DFT results

crystal & space group & case & functional & result & expt. \\
\hline
Ti$_{2}$NiB$_{3}$ (titanium nickel boride) & Pmmm, orthorhombic & compare: mixture & BEEF-vdW & formation energy calculated with the BEEF-vdW functional -0.889 eV/atom; standard deviation σ$_{BEEF}$ of the formation energy E$_{f}$ 0.069 eV/atom; ensemble spread of the energy of decomposition into competing phases 3 meV per atom; ensemble probability of stability against decomposition into its competing phases 0.00 % & - \\
CrNb$_{6}$O$_{7}$ (chromium niobium oxide) & R$\bar{3}$, rhombohedral & - & r2SCAN & total magnetic moment per atom 0.00 μB/atom & - \\
NaBeSb (sodium beryllium antimonide) & P2$_{1}$3, cubic & - & r2SCAN & average volume per atom 23.9 Å³/atom & NaBeSb (P63/mmc): volume 23.10 Å³/atom (diffraction) \\
Fe$_{2}$AlCrO$_{6}$ (iron aluminum chromium oxide) & Pna2$_{1}$, orthorhombic & transition: Néel & r2SCAN linear response & Weiss constant θ from linear-response J$_{ij}$ -930 K & - \\
ZrMo$_{2}$O$_{5}$ (zirconium molybdenum oxide) & P1, triclinic & - & r2SCAN & formation enthalpy -2.42 eV/atom & - \\
Y$_{3}$B (yttrium boride) & P$\bar{3}$1m, trigonal & - & r2SCAN & average volume per atom 26.0 Å³/atom & - \\
Cu$_{2}$Nb$_{2}$SbSi$_{2}$ & Pmmn, orthorhombic & NM calculation & r2SCAN+rVV10 & average volume per atom 15.7 Å³/atom & - \\
InTa2N2 & P-3 & - & r2SCAN & total magnetic moment per atom 0.00 μB/atom & - \\
intermetallic Fe$_{3}$Al$_{8}$ & Cmcm, orthorhombic & - & r2SCAN & max. atomic moment 1.30 μ_B; net magnetization 0.00 T; absolute spin polarisation at the Fermi level 0.00 % & - \\
FeThN2 & P4/mmm & - & r2SCAN & average volume per atom 12.9 Å³/atom & - \\
Fe$_{9}$O$_{10}$ (iron oxide) & P$\bar{1}$, triclinic & - & r2SCAN+U & formation enthalpy -1.48 eV/atom & - \\
intermetallic TiPtCu & I4mm, tetragonal & - & r2SCAN & total magnetic moment per atom 0.00 μB/atom & - \\
double perovskite Ca$_{2}$FeO$_{6}$Os(11$\bar{3}$) slab & - & - & r2SCAN+U & surface energy 1.33 J m⁻² & - \\
Cr23C6-type Al$_{3}$B$_{6}$Co$_{20}$ & - & - & PBEsol & density 7.99 g/cm^3; formation energy with respect to competing phases 2 meV per atom; D(E$_{F}$) 0.94 per eV per atom & - \\
AlC (aluminum carbide) & P$\bar{3}$, trigonal & - & r2SCAN+rVV10 & total magnetic moment per atom 0.00 μB/atom & - \\
LaTaTcO$_{6}$ (lanthanum tantalum technetium oxide) & C2/m, monoclinic & - & r2SCAN & modulus of rigidity 76 GPa; Young's modulus 201 GPa & - \\